Calculated properties

- Nb4N5 (space group I4/m, no. 87): PBE volume 11 Å³/atom; vs experiment: volume = 11.28 Å³/atom (diffraction)